Simulation summary

- orthorhombic V2GaSn in Cmmm: r2SCAN meta-GGA formation enthalpy -0.1 eV/atom
- orthorhombic MoAl2 in Immm: r2SCAN meta-GGA formation enthalpy -0.2 eV/atom
- In2SbTe2 in P-3m1: r2SCAN+rVV10 formation enthalpy -0.2 eV/atom
- hexagonal BaV2O2F8 in P622: HSE06 hybrid DFT formation enthalpy -3.1 eV/atom
- tetragonal Lu2MoO5 in P42/m: r2SCAN meta-GGA formation enthalpy -3.2 eV/atom
- tetragonal BaSr2Tc3O9 in I4/mmm: HSE06 hybrid DFT formation enthalpy -2.3 eV/atom
- rhombohedral Ba4TiIr2O12 in R-3m: r2SCAN meta-GGA formation enthalpy -2.3 eV/atom
- trigonal Li4MnTe3 in P-3m1: HSE06+D3 formation enthalpy -1.1 eV/atom
- tetragonal niobium dioxyfluoride (NbO2F) in I-4: r2SCAN meta-GGA formation enthalpy -3.1 eV/atom
- tetragonal Fe4AlGe2Si4 in P4/mmm, no spin: r2SCAN meta-GGA formation enthalpy -0.1 eV/atom
- monoclinic Cd3Se2S in Cc: HSE06+D3 formation enthalpy -0.7 eV/atom
- Co2TiSi in Fm-3m: r2SCAN meta-GGA formation enthalpy -0.7 eV/atom; vs observed: formation enthalpy -245 kJ/mol, or -0.636 eV per atom (give or take 0.018, at 298 K, by direct synthesis calorimetry)
- tetragonal Mn3CoH in P4/mmm: r2SCAN meta-GGA formation enthalpy 0.0 eV/atom
- monoclinic ZnSn2SiO5 in P21: r2SCAN+rVV10 formation enthalpy -2.0 eV/atom
- cubic La2MgIn in F-43m: r2SCAN meta-GGA formation enthalpy -0.4 eV/atom
- monoclinic Sc2MoO6 in C2/c, no spin: r2SCAN meta-GGA formation enthalpy -3.1 eV/atom